Calculated properties

| formula | space group | system | method | volume per atom [Å³ per atom] | measured |
|---|---|---|---|---|---|
| C4F6 | R-3m, #166 | at 1.5 GPa | HSE06+D3 | 12 | - |
| Ti6O | P-31m, #162 | biaxial ε∥ = -2.4%, (11-20) plane | r²SCAN | 15 | unstrained Ti6O (P-31m): volume = 15.43 Å³/atom (diffraction) |
| Ir3PuB2 | P6/mmm, #191 | - | HSE12s | 13 | - |
| MgGaZn2 | Pmma, #51 | ε_[001] = +2%, uniaxial | HSE | 17 | - |
| TiCrB4 | P6/mmm | - | PET-OMat-S (machine-learned potential) | 8 | - |
| In3BP2As2 | Cmm2 | - | PET-OMat-S (machine-learned potential) | 23 | - |
| MnS2 (manganese disulphide) | P-3m1, #164 | - | DFT-LDA | 15 | MnS2 (Pa-3): volume = 18.76 Å³/atom (diffraction) |
| Ni3PtGe2Si2 | Pm, #6 | - | MACE-MPA-0 (machine-learned potential) | 14 | - |